First-principles data

[r²SCAN+D3(BJ)] Tl2Ga2Se3Te in R3m, +2.4% biaxial strain in the (0001) plane (remark: without LO-TO splitting): highest zone-center phonon = 275 cm⁻¹
[hybrid DFT (HSE06)] InTa3 in P4/mmm, biaxial ε_∥ = +1.2%, (100) plane (remark: without LO-TO splitting): highest zone-center phonon = 183 cm⁻¹
[DFT (r2SCAN)] SrCa5Sb3At3 in Cm, at 6 GPa (remark: without LO-TO splitting): highest zone-center phonon = 229 cm⁻¹
[EAM (force field)] Pd3W in I4/mmm, ε = +2% along [110], all other strain components zero (remark: without LO-TO splitting): highest zone-center phonon = 186 cm⁻¹
[DFT (PBEsol)] AsNb2P in Pc, +5.4% [100]/[010] shear strain (remark: without LO-TO splitting): highest zone-center phonon = 377 cm⁻¹
[rVV10] Pt2Se6Sn in P-3m1, biaxial ε_∥ = +0.5%, (0001) plane (remark: without LO-TO splitting): highest zone-center phonon = 224 cm⁻¹
[r²SCAN+D3(BJ)] NbWSSe3 in P3m1 (remark: without LO-TO splitting): highest zone-center phonon = 404 cm⁻¹
[DFT (PBEsol)] Al4As4GaInP2 in Cm (remark: without LO-TO splitting): highest zone-center phonon = 430 cm⁻¹
[PET-OMat-S (machine-learned potential)] AsBr2Pb4Sb in P2/m (remark: without LO-TO splitting): highest zone-center phonon = 134 cm⁻¹
[optB88-vdW] TaMoW2 in Fm-3m (remark: without LO-TO splitting): highest zone-center phonon = 213 cm⁻¹
[PET-MAD-S 1.6 (machine-learned potential)] B2GaP3 in Imm2 (remark: without LO-TO splitting): highest zone-center phonon = 728 cm⁻¹
[PET-OMAD-S (machine-learned potential)] AlCd4InSi2Sr2 in C2 (remark: without LO-TO splitting): highest zone-center phonon = 318 cm⁻¹
[MACE-MPA-0 (machine-learned potential)] Fe2GaZr in Fm-3m, constrained to the TiFe2Ga lattice (remark: without LO-TO splitting): highest zone-center phonon = 272 cm⁻¹
[DFT (PBEsol)] scheelite-type LuVO4 in I41/a, -0.5% biaxial strain in the (110) plane (remark: without LO-TO splitting): highest zone-center phonon = 831 cm⁻¹; vs measured: unstrained LuVO4 (I41/a): highest zone-centre phonon = 830 cm⁻¹ (Raman)
[DFT (r2SCAN)] ZrNb4 in C2/m (remark: without LO-TO splitting): highest zone-center phonon = 167 cm⁻¹
[DFT (r2SCAN)] CdGePSb in I212121, on the lattice of CdGePAs (remark: without LO-TO splitting): highest zone-center phonon = 391 cm⁻¹
[SevenNet-0 (machine-learned potential)] BaN2Ti in P4/nmm (remark: without LO-TO splitting): highest zone-center phonon = 755 cm⁻¹
[PET-OMat-S (machine-learned potential)] Co4GeMn3 in I4/mmm, biaxial ε_∥ = -0.8%, (100) plane (remark: without LO-TO splitting): highest zone-center phonon = 302 cm⁻¹
[MACE-MPA-0 (machine-learned potential)] Ag2InNi in I4/mmm, constrained to the AuAg2In lattice (remark: without LO-TO splitting): highest zone-center phonon = 120 cm⁻¹
[DFT (PBEsol)] IrNb in P4/mmm, under uniaxial strain of -1.5% in the [100] direction (remark: without LO-TO splitting): highest zone-center phonon = 213 cm⁻¹
[DFT (PBEsol)] ceria (CeO2), biaxial ε_∥ = -1.5%, (110) plane (remark: without LO-TO splitting): highest zone-center phonon = 460 cm⁻¹; vs measured: unstrained CeO2 (cubic fluorite, Fm-3m): highest zone-centre phonon = 464 cm⁻¹ (ceramic, 300 K, Raman scattering)
[PET-OMat-S (machine-learned potential)] CaNiPd in Imma (remark: without LO-TO splitting): highest zone-center phonon = 235 cm⁻¹
[PET-OMAD-S (machine-learned potential)] CaCu2Al3 in P6/mmm (remark: without LO-TO splitting): highest zone-center phonon = 420 cm⁻¹
[DFT (PBEsol)] Co3Fe2Ge in P-3m1, ε = -3% along [0001], all other strain components zero (remark: without LO-TO splitting): highest zone-center phonon = 306 cm⁻¹
[DFT (PBEsol)] Rh9Sb2Ti in P-3m1 (remark: without LO-TO splitting): highest zone-center phonon = 247 cm⁻¹
[HSE06+D3(BJ)] PCl2Br in P1 (remark: without LO-TO splitting): highest zone-center phonon = 488 cm⁻¹
[SG4] Al3P4Tl in P3m1 (remark: without LO-TO splitting): highest zone-center phonon = 449 cm⁻¹
[PBEsol+U] anatase O2Ti (remark: without LO-TO splitting): highest zone-center phonon = 642 cm⁻¹; vs measured: highest zone-centre phonon = 639 cm⁻¹ (anatase, powder, Raman)
[Stillinger-Weber (force field)] Cd2HgSe4Zn in Cm (remark: without LO-TO splitting): highest zone-center phonon = 304 cm⁻¹
[MACE-MPA-0 (machine-learned potential)] Ga2LaNi2 in I4/mmm (remark: without LO-TO splitting): highest zone-center phonon = 195 cm⁻¹
[DFT (PBEsol)] Ga3Y2Zn in P3m1 (remark: without LO-TO splitting): highest zone-center phonon = 227 cm⁻¹
[MACE-MPA-0 (machine-learned potential)] ILaO4Y2 in P4/mmm, constrained to the LaSb2O4I lattice (remark: without LO-TO splitting): highest zone-center phonon = 532 cm⁻¹